According to r2SCAN meta-GGA, AgAlS2 in Amm2 has a theoretical smallest direct gap of 0.582 eV. In the lab, AgAlS2 (chalcopyrite, I-42d) shows a band gap of 3.13 eV.
According to r2SCAN meta-GGA, In4AlAs3Sb2 in Imm2 has a theoretical smallest direct gap of 0.176 eV.
According to DFT-LDA, C4H20B4Cl2N2O6 in P-1 (external pressure of 2 GPa) has a theoretical smallest direct gap of 3.724 eV.
At the HSE06 hybrid DFT level, α-SnS in Pnma shows a theoretical smallest direct gap of 1.778 eV. Measurements on SnS (Pnma) find a smallest direct gap of 1.3 eV (orthorhombic, bulk).
According to TPSSh, Na2CdPbO4 in P2/m has a theoretical smallest direct gap of 1.522 eV.
At the HSE06 hybrid DFT level, alpha-SnSe in Pnma (+2.4% shear strain between [100] and [010]) shows a theoretical smallest direct gap of 1.413 eV and a median energy of the optical transitions of 3.445 eV. In the lab, unstrained SnSe (orthorhombic, Pnma) shows a smallest direct gap of 1.2 eV (300 K).
According to mBEEF, Sn3S2Se4 in P3m1 has a theoretical smallest direct gap of 1.388 eV.
According to GW (G₀W₀@r2SCAN), Cu4ZrSnO6 in Cm has a theoretical smallest direct gap of 0.815 eV.
At the GW (G₀W₀@PBE) level, beta-BaCu2S2 (+5.4% [001]/[100] shear strain) shows a theoretical smallest direct gap of 0.822 eV. When unstrained BaCu2S2 (α, Pnma) is measured, the band gap is 2.3 eV.
According to r2SCAN+SOC, BaAl2Ga2O7 in P63/m (at 4.5 GPa) has a theoretical smallest direct gap of 4.948 eV.
According to HSE06 hybrid DFT, YVS4 in I4_1/a has a theoretical smallest direct gap of 1.355 eV and a hole mass (harmonic mean over directions) of 1.514 m_e.
At the B1WC level, AgTlBr2Cl2 in Cm shows a theoretical smallest direct gap of 2.021 eV.
According to LAK, Mg4Zn3O7 in R-3m (at 2 GPa) has a theoretical smallest direct gap of 3.445 eV.
At the HSE06+D3(BJ) level, TiZrPtS6 in P3m1 shows a theoretical smallest direct gap of 1.072 eV.
According to HSE06 hybrid DFT, ordered Mo0.5W0.5N2 in P-6m2 has a theoretical smallest direct gap of 1.294 eV and a hole mass (harmonic mean over directions) of 0.368 m_e.
According to DFT (PBEsol), MgHgZn2Te2Se2 in P1 has a theoretical smallest direct gap of 0.779 eV.
According to optB88-vdW, Li2V2Se3S in P3m1 has a theoretical smallest direct gap of 0.462 eV.
At the r2SCAN0 level, Rb2SiH6 in Fm-3m ((111) in-plane biaxial strain of -1%) shows a theoretical smallest direct gap of 4.614 eV, an energy relative to the unstrained cell of 0.457 meV/atom and a mean in-plane stress, positive in tension of -0.410 GPa.
According to SCAN, Lu5CuSe6S2 in R3m has a theoretical smallest direct gap of 1.350 eV.
At the HSE06+D3(BJ) level, ZrMo2O8 in C2/m (-1.6% [001] uniaxial strain) shows a theoretical smallest direct gap of 4.454 eV.
According to HSE06 hybrid DFT, SrBi2HfO6 in R3 has a theoretical smallest direct gap of 4.368 eV and a median energy of the optical transitions of 8.018 eV.
According to TM, C10H18Br2N4S2Sn in P-1 (external pressure of 1.5 GPa) has a theoretical smallest direct gap of 3.622 eV.
According to DFT-LDA, MgCu2SiS4 in Pmn21 (+0.75% biaxial strain in the (100) plane) has a theoretical smallest direct gap of 1.884 eV. Experimentally, unstrained MgCu2SiS4 (Pmn21) has a band gap of 3.2 eV (powder, UV/Vis/NIR diffuse reflectance).
At the PBEsol+D3(BJ) level, CH3Cl3Sn in Pnma (at 3 GPa) shows a theoretical smallest direct gap of 3.617 eV.
According to HSE06 hybrid DFT, kesterite-type Cu2ZnSnS4 ((110) in-plane biaxial strain of +0.8%) has a theoretical smallest direct gap of 1.466 eV.
At the DFT (PBEsol) level, BaAl2SnO6 in R-3 (same cell size and shape as BaAl2PbO6) shows a theoretical smallest direct gap of 3.675 eV.
According to DFT (PBEsol), Mg4ZnSe2Te3 in Cm has a theoretical smallest direct gap of 1.508 eV.
At the r2SCAN+D3(BJ) level, GeCl3F3Si in C2/m (at 2 GPa) shows a theoretical smallest direct gap of 5.383 eV.
At the HSE06 hybrid DFT level, LaScO3 in P2/c shows a theoretical smallest direct gap of 5.102 eV. Experiment gives LaScO3 (Pnma) a band gap of 6.0 eV (onset of optical conductivity).
At the mTASK level, SnZrTi2O8 in P422 shows a theoretical smallest direct gap of 2.645 eV.
According to DFT (PBEsol), BaSrCu2O8 in P1 has a theoretical smallest direct gap of 0.890 eV.
At the HSEsol level, KYSiSe2S2 in P2_1 shows a theoretical smallest direct gap of 3.395 eV.